Computed values

According to r2SCAN-L, Sr2ZnO2I2 in C2/m has a computed smallest valence-to-conduction band gap at the same k-point of 3.896 eV.

According to PET-OMAD-S (machine-learned potential), Hf3TaSn2 in P-3m1 has an elastic stiffness coefficient c44 of 28.04 GPa, a ν_VRH of 0.366, a polycrystalline longitudinal elastic wave velocity vl of 3.706 km/s, a shear sound speed (polycrystalline) of 1.702 km/s and a θD from elastic constants of 209.5 K.

At the r²SCAN level, CoGaB2O6 in R-3 (ferromagnetic (0001) planes stacked antiferromagnetically) shows a largest single-site spin moment (m_max) of 1.882 μ_B.

According to r²SCAN, chalcopyrite CdGeAs2 (at p = 0.5 GPa) has an atomic volume of 25 Å³ per atom.

At the PBEsol level, ScHfN in P-6m2 shows an atomic volume of 15 Å³ per atom.

At the PBEsol level, Ti5Co3 in P4/mmm shows a DOS near EF (about ±0.2 eV) of 0.878 states/eV per atom, a spin polarisation in the vicinity of the Fermi level of -0.01 % and a largest single-site spin moment (m_max) of 0.409 μ_B.

At the PBEsol level, CaLa2O4 in Fd-3m shows a static εr of 18.

According to PET-OMat-S (machine-learned potential), SnSe in I4/m (under biaxial strain of +1.6% in the (001) plane) has a total energy per atom referenced to zero strain of 0.790 meV/atom and a mean in-plane normal stress in the tension-positive convention of 0.214 GPa.

According to PBEsol, Pd6Ge2Si in P-62m has an atomic volume of 14 Å³ per atom.

According to r²SCAN, CdI2-type HfS2 has an effective mass of electrons of 0.60 m0.

Experimentally, unstrained Cu2MnGeS4 (Pmn21) has an ordered moment of 4.3 μB (for Mn, neutron diffraction). At the SCAN level, Cu2MnGeS4 in I-42m (under biaxial strain of +2% in the (001) plane) shows a largest single-site spin moment (m_max) of 4.341 μ_B, a total energy per atom referenced to zero strain of 4.068 meV/atom and a mean in-plane normal stress in the tension-positive convention of 1.927 GPa.

According to PBEsol, PtNi3S6 in R32 has a DOS near EF (about ±0.4 eV) of 0.565 states/eV per atom and a ΔE relative to the R3 configuration of 4.642 meV/atom.